Simulation summary

At the DFT-r2SCAN level, CuSi (space group Immm) shows an average DOS within approximately ±0.2 eV of the Fermi level of 0.242 states/eV per atom and an average electron speed at the Fermi level of 8.616 10⁵ m/s.
According to DFT-PBEsol, TiSi2-type RuAl2 (pressure: 3 GPa) (remark: without LO-TO splitting) has a top zone-centre optical mode of 480 1/cm.
At the PET-OMat-S (machine-learned potential) level, Cu1 Ni1 Ti4 (space group No. 123) shows an incompressibility of 127 GPa.
At the DFT-r2SCAN level, ZnSnP2 (zinc tin phosphide) (space group No. 115) (remark: doubtful) shows an average electronic part of the relative permittivity of 10.66, a direction-averaged lattice contribution to the thermal conductivity at 300 K of 48.33 W/m·K, an in-plane (⊥ c) lattice thermal conductivity at 300 K of 50.56 W/m·K, a c-axis lattice thermal conductivity at 300 K of 43.88 W/m·K, a directionally averaged lattice thermal conductivity at 300 K without isotope scattering of 57.54 W/m·K and an isotropically averaged refractive index n(λ → ∞) of 3.265. Measurements on ZnSnP2 (I-42d) find a thermal conductivity of 4.2 W/(m K) (polycrystal, 300 K, flash thermal diffusivity). Measurements on ZnSnP2 (disordered zincblende, F-43m) find an electronic permittivity of 8.3 (300 K).
According to DFT (LDA), Al1 Co7 (space group No. 225) (uniaxial strain ε = +1.5% along [001]) has a net magnetic moment μ of 1.07 μ_B/atom.
At the r2SCAN+D3(BJ) level, chalcopyrite copper aluminum sulfide (uniaxial strain ε = +2% along [001]) shows a ΔE vs. the undeformed cell of 1.509 meV per atom and a σ (uniaxial, tension positive) of 1.370 GPa.
At the DFT-PBEsol level, Ba2In6BiSb (space group Amm2) shows a formation energy per atom of -0.36 eV/atom.
At the DFT-r2SCAN level, Mo2BP (space group P63/mmc) shows a formation energy per atom of -0.43 eV/atom.
According to HISS+SOC, SiSe2 (space group P-3m1) has a theoretical bandgap energy of 1.32 eV. Experiment gives SiSe2 (phase not stated) a band gap of 2.4 eV.
At the HSE12s level, Al1 B1 N1 P1 (space group No. 26) shows a theoretical bandgap energy of 1.59 eV.
At the DFT-PBEsol level, Cu2ZnSnO4 (space group C2/m) shows a Hill-averaged shear modulus GH of 40.20 GPa, a polycrystalline Young's modulus (Hill) of 109.5 GPa, a VRH Poisson's ratio of 0.362, a polycrystalline P-wave velocity of 5.447 km/s and a polycrystalline shear wave velocity of 2.530 km/s.
According to DFT (LDA), Br1 Cl5 Cs1 Ge1 Tl1 (space group No. 44) (remark: doubtful: it includes the strain energy of another functional's geometry) has a formation energy per atom of -1.30 eV/atom.
According to PET-OMAD-S (machine-learned potential), Br2 Cl4 Cs2 Ti1 (space group No. 12) has an incompressibility of 11 GPa.
According to DFT-PBEsol, Hf1 P6 Sc3 Ta2 (space group No. 12) has a formation energy per atom of -1.23 eV/atom.
According to DD-r2SCANH, AgReO4 (silver perrhenate) (space group No. 82) has a theoretical minimum direct energy gap of 6.210 eV.
According to SevenNet-l3i5 (machine-learned potential), IrRuPt2O8 (space group Immm) has a Debye temperature ΘD from the average sound velocity of 439.6 K.
According to optB88-vdW, Cu1 Pt1 Sn2 Sr1 (space group No. 119) has an average DOS within approximately ±0.2 eV of the Fermi level of 0.476 states/eV per atom.
At the DFT-PBEsol level, ZrVB4 (space group Immm) shows an average DOS within approximately ±0.2 eV of the Fermi level of 0.363 states/eV per atom, a Hill-averaged shear modulus GH of 232.8 GPa, a polycrystalline Young's modulus (Hill) of 539.2 GPa, a Drude ħω_p (rms average over x, y and z) of 5.195 eV, a ρ0λ averaged over transport directions of 10.07 10⁻¹⁶ Ω m² and a VRH Poisson's ratio of 0.158.
According to DFT-PBEsol, Gd1 O1 Se2 Te1 (space group No. 129) (strained +3.6% in shear between [100] and [001]) (remark: without LO-TO splitting) has a top zone-centre optical mode of 442 1/cm.
According to MACE-MPA-0+D3(BJ) (machine-learned potential), Cd1 Cu2 S4 Si1 (space group No. 121) has a formation energy per atom of -0.58 eV/atom.
At the PET-OMat-S (machine-learned potential) level, Sr4Cu2N (space group I4/mmm) shows a volume per atom of 29.8 Å³/atom.
At the rVV10 level, InPS3 (space group Cmc21) shows an electron effective mass m* of 0.36 m_e.
At the DFT-HSE06 level, TaNb3Au2 (space group Amm2) shows a volume per atom of 17.5 Å³/atom.
According to DFT-r2SCAN, Ga3AsSb2 (space group P3m1) has a min. optical phonon freq. at Γ (imag. as negative) of 44.26 1/cm, a direction-averaged lattice contribution to the thermal conductivity at 300 K of 21.74 W/m·K, an in-plane (⊥ c) lattice thermal conductivity at 300 K of 22.25 W/m·K, a c-axis lattice thermal conductivity at 300 K of 20.73 W/m·K and a directionally averaged lattice thermal conductivity at 300 K without isotope scattering of 22.19 W/m·K.
According to rMS-RPBEl, Ir1 Mo6 Pt1 (space group No. 123) has a theoretical bandgap energy of 0.00 eV.
According to DFT (LDA), KTlO2 (space group P-3m1) has a formation energy per atom of -1.36 eV/atom.
At the DFT-PBEsol level, Li4 S3 Se3 Zr2 (space group No. 8) (remark: doubtful) shows an electron effective mass m* of 0.72 m_e.
According to DFT-PBEsol, Cu2 O2 Sr1 (space group No. 141) (uniaxial strain ε = -1.6% along [110]) has a static dielectric constant of 14.5.
According to DFT-PBEsol, Hf2 Na2 O5 (space group No. 12) has a volume per atom of 16.5 Å³/atom.
At the MACE-MPA-0 (machine-learned potential) level, Hg4 Mg1 S1 Te4 (space group No. 119) shows a min. optical phonon freq. at Γ (imag. as negative) of 20.85 1/cm.
At the DFT-PBEsol level, RbScPH (space group P63mc) shows a volume per atom of 25.3 Å³/atom.
At the TM level, Ge1 Ir1 Pd1 (space group No. 189) shows an average DOS within approximately ±0.2 eV of the Fermi level of 0.663 states/eV per atom.